Computed values

We ran DD-RSH-CAM on M'-TaLuO4 ((100)-plane biaxial strain: -1.2%) and found that its calculated band gap is 6.87 eV.
When hexagonal AgYO2 (P63/mmc) (at 16 gigapascals) is calculated with DFT (PBEsol), the wavenumber of the lowest-lying optical phonon at the Brillouin zone centre (negative if imaginary) is -29.23 1/cm, the average high-frequency dielectric constant is 5.489, the mean long-wavelength refractive index is 2.343 and the birefringence (n_e − n_o) is -0.134.
When orthorhombic AlNi (Cmcm) is calculated with DFT (r2SCAN), the mean atomic volume is 12.2 Å³/atom. In the lab, AlNi (Pm-3m) shows a volume of 11.96 Å³/atom (diffraction).
We ran DFT (PBEsol) on cubic AlCu5 (F-43m) (in the Cu5Sn lattice) and found that its calculated band gap is 0.00 eV.
We ran DD-RSH-CAM on tetragonal AgLuSr2F8 (I4/mmm) and found that its calculated min. direct gap is 9.050 eV.
When hexagonal AgKF2 (P63/mmc) ((11-20)-plane biaxial strain: -1.5%) is calculated with DFT (r2SCAN), the wavenumber of the lowest-lying optical phonon at the Brillouin zone centre (negative if imaginary) is 30.92 1/cm, the average high-frequency dielectric constant is 2.563 and the mean long-wavelength refractive index is 1.601.
When tetragonal GaIn2P2As (I-4m2) ((001)-plane biaxial strain: +3%) is calculated with DFT (r2SCAN), the mean atomic volume is 25.3 Å³/atom.
When monoclinic CuYS2 (P2/m) is calculated with GW (G0W0@r2SCAN), the calculated band gap is 1.92 eV.
When cubic ZnCuAuTi (F-43m) is calculated with hybrid DFT (HSE06) (remark: without LO-TO splitting), the ω_max(Γ) is 227 1/cm.
When orthorhombic NbZr3N2 (Amm2) is calculated with DFT (r2SCAN), the mean density of states in a window of roughly ±0.2 eV centred on E_F is 0.393 states/eV per atom, the ħω_p (directional average) is 3.807 eV and the ρ_0λ averaged over transport directions is 16.89 10⁻¹⁶ Ω m².
When rhombohedral GeMoTe3 (R-3) is calculated with r2SCAN+rVV10 (remark: without LO-TO splitting), the ω_max(Γ) is 293 1/cm.
We ran PET-OMAD-S (machine-learned potential) on tetragonal ordered In0.4Ga0.2Al0.4P (I-4m2) and found that its elastic constant C44 is 46.38 GPa, its VRH Poisson's ratio is 0.293, its empirical-model Hv is 5.374 GPa, its longitudinal sound velocity v_l (polycrystalline) is 5.665 km s⁻¹, its speed of sound (shear waves, polycrystal) is 3.063 km s⁻¹ and its θ_D^el is 361.9 K.
When RuSi (Cmcm) (on the lattice of PtSi) is calculated with optB88-vdW, the mean density of states in a window of roughly ±0.2 eV centred on E_F is 1.009 states/eV per atom and the average v_F is 3.569 10⁵ m/s.
When rhombohedral ZrAg2Cl6 (R-3) ((0001)-plane biaxial strain: +2%, cell clamped out of plane) is calculated with PET-MAD-S 1.6+D3(BJ) (machine-learned potential), the energy difference ΔE with respect to the unstrained lattice is 2.722 meV per atom and the mean biaxial stress (tension positive) is 0.811 GPa.
When monoclinic Ge2BiSbSe5 (Cm) is calculated with DFT (r2SCAN) (remark: without LO-TO splitting), the ω_max(Γ) is 209 1/cm.
We ran DFT (r2SCAN) on monoclinic ordered FrKBr0.5Cl1.5 (Pm) and found that its E_f is -2.15 eV per atom.
We ran DFT (r2SCAN) on Pb3SnO6 (R-3) (remark: without LO-TO splitting) and found that its ω_max(Γ) is 667 1/cm.
When orthorhombic CsH2I (Pmmn) ((001)-plane biaxial strain: +0.8%) is calculated with hybrid DFT (HSE06), the calculated band gap is 5.49 eV.
When Heusler AlCu2Ti ((001)-plane biaxial strain: -1.6%) is calculated with DFT-LDA (remark: without LO-TO splitting), the ω_max(Γ) is 311 1/cm.
When La3InS6 (R3) is calculated with SevenNet-0 (machine-learned potential), the bulk elastic modulus is 59 GPa.
When orthorhombic PbAl2Co2Si (Imma) is calculated with hybrid DFT (HSE06), the mean density of states in a window of roughly ±0.4 eV centred on E_F is 0.229 states/eV per atom, the spin polarization ratio near the Fermi energy is 9.39 % and the largest single-site spin moment (m_max) is 0.880 μB.
When LaIn2BiTeS3 (Pm) is calculated with B3PW91, the calculated band gap is 1.30 eV.
When GaAl2BP4 (R3m) (+2.4% biaxial strain in the (0001) plane) is calculated with DFT (PBEsol), the energy difference ΔE with respect to the unstrained lattice is 12.29 meV per atom and the mean biaxial stress (tension positive) is 4.375 GPa.
We ran DFT (PBEsol) on orthorhombic Zr3MgN (Pmmm) ((100)-plane biaxial strain: -2.4%) (remark: without LO-TO splitting) and found that its ω_max(Γ) is 646 1/cm.
When orthorhombic ordered CaSi0.5Ge0.5O3 (Pmc21) is calculated with DFT (r2SCAN), the directionally averaged hole effective mass (harmonic mean) is 5.526 m0, the shear modulus (VRH average) is 42.60 GPa, the Young's modulus (Voigt–Reuss–Hill average) is 106.4 GPa, the VRH Poisson's ratio is 0.248 and the longitudinal sound velocity v_l (polycrystalline) is 5.948 km s⁻¹.
We ran DFT-LDA on AuSbSe2 (R-3m) (on the lattice of AuIrSe2) and found that its mean density of states in a window of roughly ±0.2 eV centred on E_F is 0.113 states/eV per atom.
When tetragonal H (I4/mmm) (at 3 gigapascals) is calculated with rVV10, the wavenumber of the lowest-lying optical phonon at the Brillouin zone centre (negative if imaginary) is 246.3 1/cm.
When orthorhombic Ca2SrAs2P (Amm2) is calculated with DFT (PBEsol), the mean density of states in a window of roughly ±0.4 eV centred on E_F is 0.099 states/eV per atom, the shear modulus (VRH average) is 29.69 GPa, the Young's modulus (Voigt–Reuss–Hill average) is 74.34 GPa, the highest Γ-point phonon frequency of the simulation cell is 368.4 1/cm, the mixing enthalpy with respect to P-62m Ca3As2P and P-62m Sr3As2P is 11.95 meV per atom and the VRH Poisson's ratio is 0.252.
When tetragonal Ir2GdSi2 (I4/mmm) ((001)-plane biaxial strain: -2%) is calculated with DFT (r2SCAN), the mean atomic volume is 16.1 Å³/atom.
We ran rVV10 on rhombohedral La3N2 (R-3m) and found that its wavenumber of the lowest-lying optical phonon at the Brillouin zone centre (negative if imaginary) is 58.59 1/cm.
When Ca2HgNAs (P4/mmm) (on the lattice of Ca2HgNSb) is calculated with DFT (PBEsol), the mean density of states in a window of roughly ±0.2 eV centred on E_F is 0.297 states/eV per atom.
We ran PET-OMat-S (machine-learned potential) on rhombohedral Ni2PdGe4 (R-3m) ((0001)-plane biaxial strain: +1.5%) and found that its mean atomic volume is 15.9 Å³/atom.